Computed values

## ordered Mg0.125Zn0.875S0.75Se0.25 (space group P3m1), -1.5% biaxial strain in the (0001) plane
r2SCAN results
electron effective mass: 0.19 m₀

## ordered SrHf0.5Zr0.5O3 (space group P4/mmm), at 10 GPa
PBEsol results
volume change: -5.108 %

## InGaZnO4 (space group R3m), +2% biaxial strain in the (0001) plane, other dimensions held
PBE results
remark: doubtful
hole effective mass (harmonic mean over directions): 1.047 m₀

## tungsten disulfide (space group P63/mmc), +2.4% biaxial strain in the (0001) plane
GFN1-xTB (tight binding) results
cell volume per atom: 17.8 Å³ per atom
measured: unstrained WS2 (P63/mmc): volume 17.68 Å³/atom (diffraction)

## HfPtSe4 (space group P2/m), +1.5% biaxial strain in the (100) plane
PET-OMat-S+D3(BJ) (machine-learned potential) results
cell volume per atom: 22.9 Å³ per atom

## WC-type NbN (space group P-6m2)
WC results
density of states within about 0.2 eV of the Fermi energy: 0.118 states/eV per atom

## ordered GaSe0.5S0.5 (space group P-6m2)
LDA results
electron effective mass: 0.14 m₀

## AlGa2N6Sc3 (space group Cm)
PBE results
enthalpy of formation: -1.14 eV per atom

## GaRu2 (space group P63/mmc)
MACE-MPA-0 (machine-learned potential) results
enthalpy of formation: 0.03 eV per atom

## S4VW (space group P-6m2), +1% uniaxial strain along [1-100], other dimensions held
PBE results
density of states within about 0.2 eV of the Fermi energy: 0.273 states/eV per atom
spin polarization near EF: -44.76 %
largest single-site spin moment (m_max): 0.819 Bohr magnetons

## ordered BaZr0.5Ti0.5Se3 (space group P-3m1), on the lattice of Ba2ZrTiS6
PBEsol results
computed band-gap energy: 0.00 eV

## AsGa2N (space group Pmn21)
PBEsol results
enthalpy of formation: -0.32 eV per atom

## YScSi2O7 (space group C2), +1% biaxial strain in the (001) plane
PET-OMAD-S (machine-learned potential) results
strain energy: 1.522 meV per atom
direction-averaged in-plane stress σip (positive for tension): 2.059 GPa

## MnSe (space group P63/mmc), at 16 GPa
PBEsol results
remark: not the ground state; without LO-TO splitting
highest Γ-point phonon frequency: 283 cm^-1

## ReSSe (space group P-6m2)
r2SCAN+rVV10 results
density of states within about 0.2 eV of the Fermi energy: 0.825 states/eV per atom

## gallium nitride
revPBE+D3 results
computed band-gap energy: 1.71 eV
measured: band gap 3.4 eV (2H)

## O4TaTi (space group Cmmm)
optB88-vdW results
magnetic moment per atom: 0.11 Bohr magnetons per atom

## SrTiO3 (space group P4mm)
MACE-MPA-0+D3(BJ) (machine-learned potential) results
energy difference ΔE with respect to the Pm-3m phase: -0.19 meV per atom

## 2H-AlAuO2
AM05 results
remark: doubtful: it includes the strain energy of another functional's geometry
enthalpy of formation: -1.87 eV per atom

## scandium oxide (space group R3m), +1.2% uniaxial strain along [11-20]
PBE results
cell volume per atom: 12.6 Å³ per atom
measured: unstrained Sc2O3 (Ia-3): volume 11.92 Å³/atom (diffraction)

## orthorhombic-I zirconia (space group Pbca)
LDA results
cell volume per atom: 11.4 Å³ per atom
measured: ZrO2 (P21/c): volume 11.70 Å³/atom (diffraction)

## AsBrW, free-standing 2D crystal
BLYP results
lowest zone-center optical phonon frequency (negative if imaginary): 122.7 cm^-1

## ordered Sc0.25Al0.75N (space group Pm-3m), +3% uniaxial strain along [110]
PBEsol results
total (electronic + ionic) dielectric constant: 43.3
measured: Sc0.25Al0.75N (alloy, wurtzite, P63mc): static permittivity 22 (film, along c, 300 K, capacitance-voltage)

## O6RuSr2Zr (space group P4/mmm)
LDA results
density of states within about 0.2 eV of the Fermi energy: 0.431 states/eV per atom
largest single-site spin moment (m_max): 0.000 Bohr magnetons